Simulation summary

| crystal | space group | system | theory | result | experiment |
|---|---|---|---|---|---|
| trigonal WTiSiC₃ | #156 | - | MS-PBEl | density of electronic states g(E) within roughly 0.2 eV on either side of the Fermi level 0.370 states/eV per atom | - |
| rhombohedral Rh₂Pd₃ | #166 | -0.8% uniaxial strain along [1-100] | r²SCAN | density of electronic states g(E) within roughly 0.2 eV on either side of the Fermi level 1.680 states/eV per atom; strain energy per atom 0.724 meV atom⁻¹; uniaxial stress σ (positive in tension) -1.798 GPa | - |
| ZnO | Pm-3m | - | PBEsol+SOC | density of electronic states g(E) within roughly 0.2 eV on either side of the Fermi level 0.262 states/eV per atom; mean Fermi velocity ⟨v_F⟩ 1.486 10⁵ m/s | - |
| tetragonal Mo₂Au | #139 | - | LAK | density of electronic states g(E) within roughly 0.2 eV on either side of the Fermi level 0.645 states/eV per atom; mean Fermi velocity ⟨v_F⟩ 5.802 10⁵ m/s | - |
| TiNb4N5 | C2/m | at 12 GPa | DFT-LDA | density of electronic states g(E) within roughly 0.2 eV on either side of the Fermi level 0.411 states/eV per atom | - |
| orthorhombic TiW₂Al₆ | #21 | at 6 GPa | r2SCAN+rVV10 | density of electronic states g(E) within roughly 0.2 eV on either side of the Fermi level 0.711 states/eV per atom | - |
| orthorhombic Fe₅SbAs₃ | #44 | +6.75% shear strain between [001] and [100] | HSE | density of electronic states g(E) within roughly 0.2 eV on either side of the Fermi level 0.263 states/eV per atom; electron spin polarization in an energy window around E_F 5.31 %; max. atomic spin moment m_s 2.913 Bohr magnetons | - |
| HfTi4MoSi4 | P4/m | +2.4% uniaxial strain along [110], other dimensions held | r²SCAN | density of electronic states g(E) within roughly 0.2 eV on either side of the Fermi level 0.441 states/eV per atom; strain energy per atom 8.089 meV atom⁻¹; uniaxial stress σ (positive in tension) 7.299 GPa | - |
| rhombohedral Hf₂In₂C | #166 | +1.5% biaxial strain in the (0001) plane | HSE | density of electronic states g(E) within roughly 0.2 eV on either side of the Fermi level 0.284 states/eV per atom; strain energy per atom 6.957 meV atom⁻¹; average in-plane stress (tensile positive) 3.720 GPa | - |
| trigonal germanium carbide | #156 | -2% biaxial strain in the (0001) plane | DFT-LDA | density of electronic states g(E) within roughly 0.2 eV on either side of the Fermi level 0.185 states/eV per atom | - |
| tetragonal TiAu₄ | #87 | +3% uniaxial strain along [110], other dimensions held | GGA-PBEsol | density of electronic states g(E) within roughly 0.2 eV on either side of the Fermi level 0.669 states/eV per atom; strain energy per atom 9.899 meV atom⁻¹; uniaxial stress σ (positive in tension) 6.120 GPa | - |
| cubic MnCo₂Ge | #225 | -2% biaxial strain in the (111) plane | HSE | density of electronic states g(E) within roughly 0.2 eV on either side of the Fermi level 0.344 states/eV per atom; electron spin polarization in an energy window around E_F -2.84 %; max. atomic spin moment m_s 3.576 Bohr magnetons; strain energy per atom 10.96 meV atom⁻¹; average in-plane stress (tensile positive) -7.963 GPa | unstrained MnCo2Ge (Fm-3m): ordered moment 3.25 μB (for Mn, XMCD) |
| hexagonal CaLi₂Al | #194 | - | r²SCAN | density of electronic states g(E) within roughly 0.2 eV on either side of the Fermi level 0.495 states/eV per atom | - |
| Heusler MnCo₂Si | #225 | - | GGA-PBEsol | density of electronic states g(E) within roughly 0.2 eV on either side of the Fermi level 0.297 states/eV per atom; mean Fermi velocity ⟨v_F⟩ 5.254 10⁵ m/s; electron spin polarization in an energy window around E_F 98.42 %; max. atomic spin moment m_s 2.838 Bohr magnetons | ordered moment 3.6 μB (L21, for Mn) |
| tetragonal ordered Hf₃Zr₀.₅Ti₀.₅As | #123 | - | GGA-PBEsol | density of electronic states g(E) within roughly 0.2 eV on either side of the Fermi level 0.998 states/eV per atom | - |
| cubic MgAuSb | #216 | +1% biaxial strain in the (001) plane | r2SCAN+D3(BJ) | density of electronic states g(E) within roughly 0.2 eV on either side of the Fermi level 0.135 states/eV per atom | - |